First-principles data

Ag<sub>3</sub>Sb in No. 164 | optB86b-vdW | density of states within about 0.2 eV of the Fermi energy 0.316 states/eV per atom
Cr3Si-type Ti<sub>3</sub>Pt | LDA | density of states within about 0.2 eV of the Fermi energy 1.193 states/eV per atom
rock-salt titanium mononitride | PW91 | density of states within about 0.2 eV of the Fermi energy 0.428 states/eV per atom | Fermi velocity averaged over the Fermi surface 6.977 10⁵ m/s
CdTe in P63/mmc | LAK | density of states within about 0.2 eV of the Fermi energy 0.219 states/eV per atom | Fermi velocity averaged over the Fermi surface 3.251 10⁵ m/s | energy relative to zinc blende 262.6 meV per atom
B2 RuGa in No. 221 | LDA | density of states within about 0.2 eV of the Fermi energy 0.870 states/eV per atom | Fermi velocity averaged over the Fermi surface 4.909 10⁵ m/s | orientationally averaged unscreened plasma frequency 7.693 eV | directionally averaged resistivity–mean free path product 5.610 10⁻¹⁶ Ω m²
Pt in Fm-3m, +2.4% biaxial strain in the (001) plane | GGA-PBEsol | density of states within about 0.2 eV of the Fermi energy 1.774 states/eV per atom | Fermi velocity averaged over the Fermi surface 4.277 10⁵ m/s | orientationally averaged unscreened plasma frequency 8.802 eV | ab-plane unscreened plasma frequency 8.759 eV | intraband plasma energy for polarisation parallel to the c axis 8.887 eV | directionally averaged resistivity–mean free path product 3.547 10⁻¹⁶ Ω m² [measured: unstrained Pt (Fm-3m): plasma energy 5.15 eV (Drude fit by eye to infrared optical constants); unstrained Pt (fcc, Fm-3m): plasma energy 5.15 eV (optical)]
LaGa<sub>6</sub> in No. 221 | MS2 (remark: doubtful: the average over energy may be far from the value at the Fermi level itself, and can even change the other way) | density of states within about 0.2 eV of the Fermi energy 0.622 states/eV per atom
CdSe (cadmium selenide) in No. 225 | MS2 (remark: doubtful) | density of states within about 0.2 eV of the Fermi energy 0.098 states/eV per atom
TaMoCAs in P3m1 | GGA-PBE | density of states within about 0.2 eV of the Fermi energy 0.383 states/eV per atom | Fermi velocity averaged over the Fermi surface 3.094 10⁵ m/s
Na in Im-3m, +6.75% shear strain between [110] and [001] | RPBE | density of states within about 0.2 eV of the Fermi energy 0.449 states/eV per atom | Fermi velocity averaged over the Fermi surface 11.17 10⁵ m/s | orientationally averaged unscreened plasma frequency 6.049 eV | directionally averaged resistivity–mean free path product 14.47 10⁻¹⁶ Ω m² | strain energy 2.964 meV per atom | shear component of the stress tensor 0.395 GPa [measured: unstrained Na (bcc, Im-3m): plasma energy 5.71 eV (optical)]
TaMo<sub>2</sub> in No. 139 | PBEsol+SOC | density of states within about 0.2 eV of the Fermi energy 0.432 states/eV per atom | Fermi velocity averaged over the Fermi surface 7.757 10⁵ m/s
B2 HfRu in Pm-3m | revPBE+SOC | density of states within about 0.2 eV of the Fermi energy 0.223 states/eV per atom | Fermi velocity averaged over the Fermi surface 6.678 10⁵ m/s